Calculated properties

Y₅Au₄Al(110) surface (space group P4/mmm, #123), slab thickness = 10.1 Å by WC (remark: doubtful: it includes the strain energy of another functional's geometry) → specific surface energy 1.1 J/m2
CdZn2S2Te (space group Imm2), P substituting for Te, 1 in 5 by HSE (remark: doubtful: a hybrid seldom loses a moment, so this one has probably kept a false state from its start) → theoretical max. energy gap near E_F 1.164 eV, theoretical HOMO-LUMO energy gap ΔE_HL 0.000 eV, total spin magnetic moment of the cell 0.000 Bohr magnetons, largest atomic spin magnetic moment 0.000 Bohr magnetons
Zr6IrCu5 (space group Cmmm) by r²SCAN → cell volume per atom 17 Å3/atom
GaAl₅As₆ (space group P2, #3), neutral As monovacancy (VAs) (next to 3 Al and 1 Ga), 24-atom supercell, referenced to the pure elements by r²SCAN → formation energy 4.3 eV
Ti₃Ru₂Pt (space group P4/mmm, #123) by r²SCAN → N(E) within ~0.2 eV of E_F 0.850 states/eV per atom
ScCoRhSn (space group Pmmm, #47) by GGA-PBEsol → cell volume per atom 15 Å3/atom
MgGa (space group P-6m2, #187) by GGA-PBEsol → cell volume per atom 19 Å3/atom; vs expt.: MgGa (I41/a): volume = 19.16 Å³/atom (diffraction)
MnCo4Al5 (space group P4/mmm) by r²SCAN (remark: doubtful) → lattice parameter along the a axis 2.850 Å, c 14.44 Å, ρ 6.026 g/cm3, nearest-neighbor distance averaged over all atoms 2.461 Å, shortest interatomic distance 2.435 Å